Calculations on cubic BaSnO$_3$ [Pm-3m] with DFT (r2SCAN) yield an area-weighted mean surface energy from the Wulff construction of 1.33 J/m2, a proportion of the equilibrium particle surface occupied by the dominant facet type of 41 %, an ECS flatness of 1, a Wulff shape elongation of 1, a Wulff shape sphericity Ψ of 0.96 and a formation energy E$_f$ of 5 nm NPs of -2.316 eV/atom.
Calculations on cubic Laves phase ThIr$_2$ with DFT (r2SCAN) yield an enthalpy of formation of -0.9 eV/atom. Measurements on it find a formation enthalpy of -234 kJ/mol (high-temperature direct synthesis calorimetry).
With VASP (PBE, initial state), we obtain for the dimer structure with H$_2$N–Si–NH–Si(NH)–F bonding a Si 2p core-level shift of the left atom of 0.41 eV and a right-atom Si 2p core level shift of 0.74 eV.
Calculations on a Σ3(111) grain boundary in iron decorated with tin and titanium with VASP (PBEsol) yield a GB segregation energy of -0.924 eV per solute and an excess volume per GB area ΔV/A of 1.39 Å.
With our DFT code (r2SCAN), we obtain for cubic GaN, doped with 10^15 cm⁻³ Mg, grown at 800 °C with anion share 1 and 10^−1 bar of hydrogen, annealed at 800 °C (remark: hydrogen from H2 or its compound with the anion, whichever gives it the lower chemical potential) a Fermi level E$_F$ at T = 300 K of 0.297 eV and an acceptor depth of 0.127 eV.
With DFT (r2SCAN), we obtain for HfPS [P4/nmm] an enthalpy of formation of -1.3 eV/atom.
With DFT (r2SCAN), we obtain for cubic SrAuSi [P2$_1$3] an enthalpy of formation of -0.7 eV/atom.
Calculations on the hexagonal HfPd$_3$ (0001) surface [P6$_3$/mmc] with learned potential, on a structure that it relaxed and DFT didn't yield an E$_{ads}$(C) from an ML potential on its own relaxed geometry without DFT relaxation of 3.83 eV, an adsorption energy of CH$_3$ predicted by a machine-learned interatomic potential on its own optimized structure, with no DFT optimization of 0.51 eV and an adsorption energy difference (C minus CH$_3$) from a machine-learning interatomic potential at its own optimized geometry without DFT reoptimization of 3.31 eV.
With DFT-PBE, we obtain for hexagonal RbAuTe [P6$_3$/mmc] a V/N of 35 Å³/atom. Measurements on RbAuTe (P63/mmc) find a volume of 32.81 Å³/atom (diffraction).
With DFT (r2SCAN), we obtain for Si: the Si(001) surface with 2 Ge and 3 H added, structure 9bc0ac an E − E$_{initial}$ of -0.87 eV.
Calculations on orthorhombic SrMgGe [Pnma] with DFT (r2SCAN) yield an enthalpy of formation of -0.6 eV/atom.
With DFT (r2SCAN), we obtain for tetragonal K$_2$CdBr$_2$F$_2$ [I4/mmm] a m*$_{DOS}$,e of 0.46 m₀, a lightest principal electron mass of 0.38 m₀, an effective electron mass m$_n$* in the direction of largest mass of 0.53 m₀, an energy of the next band above the CBM at the same k-point, relative to the CBM of 3.49 eV, a valence-band DOS effective mass of 6.49 m₀ and an effective hole mass m$_h$* along the direction of smallest mass of 2.78 m₀.
With r2SCAN+rVV10, we obtain for orthorhombic PbCu$_2$SiS$_4$ [Ama2] an enthalpy of formation of -0.6 eV/atom.
Calculations on trigonal Si$_3$As$_2$I$_3$ [P312] with HSE06+D3 yield a V/N of 32 Å³/atom.
With DFT (r2SCAN), we obtain for the rock-salt ZrS (100) surface a work function φ of 3.2 eV.
With r2SCAN+rVV10, we obtain for rhombohedral UO$_2$Br$_2$ [R-3m] a V/N of 22 Å³/atom.
Calculations on hexagonal HoPaAl$_4$ [P6/mmm] with DFT (r2SCAN) yield a V/N of 21 Å³/atom.
With r2SCAN+rVV10, we obtain for LiSrBr3 [Pnma] a V/N of 27 Å³/atom.
With DFT-PBE, we obtain for the tetragonal KRhPb$_4$ (001) surface [P4/nbm] a work function φ of 1.6 eV.
With VASP (PBE), we obtain for a 1.6 µm, 2×10¹⁵ cm⁻³ doped (GeSi)(Si) layer (remark: an upper limit) a tunneling current density at breakdown (log10) of -20 A/cm².
With r2SCAN+rVV10, we obtain for cubic Ba$_3$InN [Pm-3m] a net magnetization of 0.0 Bohr magnetons per atom.
Calculations on the orthorhombic ThAs$_2$ (102) surface [Pnma] with r2SCAN+rVV10 yield a surface formation energy of 1.2 J/m2.
With DFT (r2SCAN), we obtain for double perovskite Ca$_2$ScTaO$_6$ an enthalpy of formation of -3.5 eV/atom.
Calculations on monoclinic HgSeSO$_7$ [P2$_1$] with HSE06+D3 yield a V/N of 15 Å³/atom.